{"compound": "lithium ferrite", "space_group": "R-3m", "method": "r2SCAN+U", "volume per atom [Å³ per atom]": 10.3, "expt.": "LiFe5O8 (P4332): volume 10.28 Å³/atom (diffraction)"}
{"compound": "LiIrS₂", "space_group": "P-3m1", "method": "r2SCAN+rVV10", "volume per atom [Å³ per atom]": 15.7}
{"compound": "Zr(HPO3)2", "space_group": "P-3", "method": "r2SCAN+rVV10", "volume per atom [Å³ per atom]": 12.3, "expt.": "Zr(HPO3)2 (P-3m1): volume 12.89 Å³/atom (diffraction)"}
{"compound": "CoBC₄N₄", "space_group": "C2/c", "method": "PBEsol", "volume per atom [Å³ per atom]": 12.8}
{"compound": "cubic zirconia", "method": "HSE06", "volume per atom [Å³ per atom]": 10.9, "expt.": "volume 11.34 Å³/atom (diffraction)"}
{"compound": "ordered PBr₀.₅Cl₃.₅", "space_group": "P2₁", "method": "r2SCAN", "volume per atom [Å³ per atom]": 29.7}
{"compound": "CsAgCl₂", "space_group": "Amm2", "method": "r2SCAN+rVV10", "volume per atom [Å³ per atom]": 28.8, "expt.": "CsAgCl2 (Cmcm): volume 29.84 Å³/atom (diffraction)"}
{"compound": "Ni₄Fe₄Ge₃O₁₆", "space_group": "Pm", "method": "r2SCAN", "volume per atom [Å³ per atom]": 10.3}
{"compound": "TiCoAs₂", "space_group": "P-3m1", "method": "r2SCAN", "volume per atom [Å³ per atom]": 15.6}
{"compound": "CsBaGaBi2", "space_group": "Ima2", "method": "r2SCAN+rVV10", "volume per atom [Å³ per atom]": 40.9}
{"compound": "Ba₂Al₃Si", "space_group": "P-6m2", "method": "r2SCAN", "volume per atom [Å³ per atom]": 29.7}
{"compound": "Ba3Si8", "space_group": "R32", "method": "r2SCAN", "volume per atom [Å³ per atom]": 26.6}
{"compound": "Au₂ZnAl", "space_group": "P4/mmm", "method": "PBE", "volume per atom [Å³ per atom]": 18.8}
{"compound": "CaAcF₅", "space_group": "P4/mmm", "method": "r2SCAN", "volume per atom [Å³ per atom]": 13.4}
{"compound": "LiBeCr4O8", "space_group": "F-43m", "method": "r2SCAN+U", "volume per atom [Å³ per atom]": 9.3}
{"compound": "TiO2", "space_group": "P21/c", "method": "r2SCAN", "volume per atom [Å³ per atom]": 10.3, "expt.": "TiO2 (P42/mnm): volume 10.41 Å³/atom (diffraction)"}
{"compound": "BiReO₄(TeO₃)", "space_group": "Pmn2₁", "method": "r2SCAN", "volume per atom [Å³ per atom]": 17.7}
{"compound": "SrLa₂Zn₃Sn₃", "space_group": "P-6m2", "method": "r2SCAN", "volume per atom [Å³ per atom]": 27.1}
{"compound": "KPtO₂", "space_group": "P2/m", "method": "r2SCAN+rVV10", "volume per atom [Å³ per atom]": 14.1}
{"compound": "double perovskite Cs₂NaScBr₆", "method": "HSE06", "volume per atom [Å³ per atom]": 35.1}
{"compound": "Pt₅TlAs", "space_group": "P4/mmm", "method": "r2SCAN", "volume per atom [Å³ per atom]": 16.8}
{"compound": "KPSe₂S", "space_group": "Immm", "method": "r2SCAN+rVV10", "volume per atom [Å³ per atom]": 27.7}
{"compound": "Y₂Pt₂Sn", "space_group": "P4/mbm", "method": "r2SCAN", "volume per atom [Å³ per atom]": 21.9}
{"compound": "NaOH", "space_group": "R-3", "method": "PBE", "volume per atom [Å³ per atom]": 14.3, "expt.": "NaOH (P21/m): volume 10.98 Å³/atom (diffraction)"}